Computed values

AlSb (F-43m) by HSE06@PBE -> calculated electronic band gap 1.73 eV; vs expt.: band gap = 1.6 eV (sphalerite, 298 K)
CaPbCl<sub>4</sub> (R-3m, #166), superlattice, 1/1 stacking by DFT-PBEsol -> density 4.151 g/cm3, mean NN distance 2.885 angstrom, unit-cell edge length a 4.807 angstrom, length of lattice vector c 23.33 angstrom, avg. distance from Ca to its 8 NNs 2.896 angstrom, avg. distance from Pb to its 8 NNs 2.975 angstrom
rutile hafnium oxide by SevenNet-0 (machine-learned potential) -> atomic volume 12.7 A^3/atom; vs expt.: HfO2 (P21/c): volume = 11.53 Å³/atom (diffraction)
Mg<sub>3</sub>Zn<sub>3</sub>SSe<sub>5</sub> (Cm, #8), superlattice, 1/1 stacking by PET-OMat-S (machine-learned potential) -> atomic volume 24.6 A^3/atom
NbSe2, sheet by DFT-r2SCAN -> work function Φ 5.65 eV
TiZrSi (Cmcm, #63) by DFT (LDA) -> calculated electronic band gap 0.00 eV
YCl, sheet, two layers, parallel, Cl over Cl by DFT (LDA) -> work function Φ 5.03 eV
Zr<sub>2</sub>Sn<sub>2</sub>S<sub>4</sub>SeTe<sub>3</sub> (Cm, #8), superlattice, 1/1 stacking by SevenNet-0 (machine-learned potential) -> heat of formation -0.81 eV per atom
GaAlN2 (P3m1) by DFT (LDA) -> unit-cell edge length a 3.124 angstrom, length of lattice vector c 5.061 angstrom, density 4.841 g/cm3, mean NN distance 1.896 angstrom, avg. distance from Ga to its 4 NNs 1.925 angstrom
Li<sub>2</sub>TaNbO<sub>6</sub> (R3, #146), superlattice, 1/1 stacking by GLLB-SC -> hole effective mass (harmonic mean over directions) 2.828 m_e
calcium chloride (CaCl<sub>2</sub>), 2D sheet, two monolayers in the same orientation, chlorine above calcium by HSE06@PBE -> ionization potential (IP) 9.01 eV
GaAlBiSb (P3m1, #156), superlattice, 4/4 stacking by PET-OMat-S (machine-learned potential) -> heat of formation -0.02 eV per atom
ordered AlSe<sub>0.5</sub>S<sub>0.5</sub>, 2D sheet, bilayer, one layer rotated by 180°, Se directly above S by revPBE+D3(BJ) (remark: doubtful) -> ionization potential (IP) 5.89 eV
WMoS2Te2 (P3m1) by DFT-HSE06 -> calculated electronic band gap 0.75 eV
TaWSi2C4 (P2221), 2 + 2 superlattice by PET-OMAD-S (machine-learned potential) -> heat of formation 0.28 eV per atom
TiSiN<sub>2</sub>O (Cc, #9) by DFT-PBEsol -> atomic volume 14.1 A^3/atom
PtSSe, 2D sheet, bilayer, 180° twist, Se on top of Se by PBE+D3(BJ) (remark: doubtful) -> electron affinity (EA) 5.15 eV
PtAu (P4/mmm), 1 + 1 superlattice by DFT-PBE (remark: doubtful) -> N(E) within ~0.4 eV of E<sub>F</sub> 0.835 states/eV per atom
HfGeZr2O8 (P1), 1 + 1 superlattice by SevenNet-l3i5 (machine-learned potential) -> heat of formation -2.93 eV per atom
lead iodide (PbI<sub>2</sub>), 2D sheet by PBE+D3(BJ) -> electron affinity (EA) 3.74 eV
Sc4AlInN6 (Pmmn), 2 + 2 superlattice by DFT (LDA) (remark: doubtful: it includes the strain energy of another functional's geometry) -> heat of formation -1.77 eV per atom
NaAgIn2Se4 (Pc), 2 + 2 superlattice by DFT-r2SCAN -> electron effective mass 0.13 m_e
AgCuIn<sub>2</sub>S<sub>4</sub> (I-4, #82) by DFT-PBE -> heat of formation -0.46 eV per atom
CsRbSnCl<sub>6</sub> (F-43m, #216), superlattice, 1/1 stacking by DFT-PBE -> electron effective mass 0.61 m_e
ScInGaAlO<sub>6</sub> (R3, #146), superlattice, 1/1 stacking by vdW-DF-cx (remark: doubtful: it includes the strain energy of another functional's geometry) -> heat of formation -2.64 eV per atom
Sc<sub>2</sub>AlGaN<sub>4</sub> (Cm, #8), superlattice, 1/1 stacking by DFT-PBE (remark: doubtful: it includes the strain energy of another functional's geometry) -> heat of formation -1.17 eV per atom
TiMoSe<sub>2</sub>S<sub>2</sub> (P-6m2, #187), superlattice, 2/2 stacking by r2SCAN+rVV10 -> N(E) within ~0.4 eV of E<sub>F</sub> 0.178 states/eV per atom
CoCuAs<sub>2</sub>P<sub>2</sub> (P-1, #2), superlattice, 2/2 stacking by SCAN -> N(E) within ~0.4 eV of E<sub>F</sub> 0.280 states/eV per atom
WMoCo<sub>3</sub>Ni<sub>3</sub> (P-6m2, #187), superlattice, 1/1 stacking by EAM (force field) -> atomic volume 12.0 A^3/atom
CdZnSeS (P3m1, #156) by HSE06@PBE -> calculated electronic band gap 1.57 eV; vs expt.: Cd0.5Zn0.5S0.5Se0.5 (wurtzite, P63mc): band gap = 2.43 eV (film, 300 K, optical transmission)
Na2Sb2S3Te (Cm) by DFT (LDA) -> hole effective mass (harmonic mean over directions) 0.518 m_e
WMoS<sub>2</sub>TeSe (P3m1, #156), superlattice, 1/1 stacking by PBE+D3(BJ) -> hole effective mass (harmonic mean over directions) 0.869 m_e